Computed values

crystal, space group, system, functional, remark, computed band gap [eV], experiment
PdNi₂Al, "P4/mmm, no. 123", -, v2-sregTM, -, 0.00, -
C14H18Br2N2Pd, P-1, at 6 GPa, B1WC, -, 3.74, -
ordered SnS₀.₂₅Se₀.₇₅, "C2/m, no. 12", uniaxially strained by -0.8% along [001], HSE, -, 0.00, "unstrained SnS0.25Se0.75 (alloy, Pnma): band gap = 0.99 eV (77 K)"
PdPtSi₂S₆, "Cm, no. 8", -, HSE12, -, 2.71, -
ordered Hf₀.₅Ti₀.₅Se₂, "C2, no. 5", -, HSE06+D3(BJ), "doubtful: the cells may differ in a second way, such as a distortion that only some of them made, so their differences needn't come from the stated change", 0.58, -
W5Te8, C2/m, +1.5% uniaxial strain along [001], optB88-vdW, -, 0.00, -
carbonyl sulfide, "R3m, no. 160", pressurized to 0.5 GPa, TM, -, 4.88, -
SrGaTaO₅, "C2/c, no. 15", "ε = +1.5% along [010], all other strain components zero", HSE, -, 5.13, -